Computed values

PET-OMat-S (machine-learned potential) gives CrCu2SiSe4 (space group Pmn21, #31) (biaxial ε∥ = +2.4%, (100) plane) a V/N of 22 Å3/atom.
GGA-PBEsol predicts that RuFe2Sc3Si3 (space group Amm2, #38) (biaxial ε∥ = -2.4%, (001) plane) has a V/N of 14 Å3/atom.
r2SCAN meta-GGA predicts that BaSbAs2 (space group C2/m, #12) (pressurized to 2 GPa) has a V/N of 29 Å3/atom.
PET-MAD-S 1.6 (machine-learned potential) gives B2 LaMg a V/N of 32 Å3/atom. As measured, it has a volume of 31.05 Å³/atom (diffraction).
r2SCAN meta-GGA predicts that Ir2Ge3 (space group C2/c, #15) has a V/N of 18 Å3/atom.
r2SCAN meta-GGA gives MoWSe6 (space group P4mm) a V/N of 35 Å3/atom.
GGA-PBEsol predicts that ZnMg2P2 (space group Ibam, #72) has a V/N of 18 Å3/atom.
r2SCAN+rVV10 gives CSe2 (space group P-3m1) a V/N of 17 Å3/atom.
PET-OMat-S (machine-learned potential) gives Eu2CuAu3Ge4 (space group C222) a V/N of 21 Å3/atom.
Stillinger-Weber (force field) predicts that HgCd5S5Se (space group Cm, #8) has a V/N of 25 Å3/atom.
PET-OMat-S (machine-learned potential) gives PbGe2Si5 (space group Pmm2) (at 4 GPa) a V/N of 22 Å3/atom.
r2SCAN meta-GGA gives NbHf2LuO8 (space group I-4m2, #119) a V/N of 13 Å3/atom.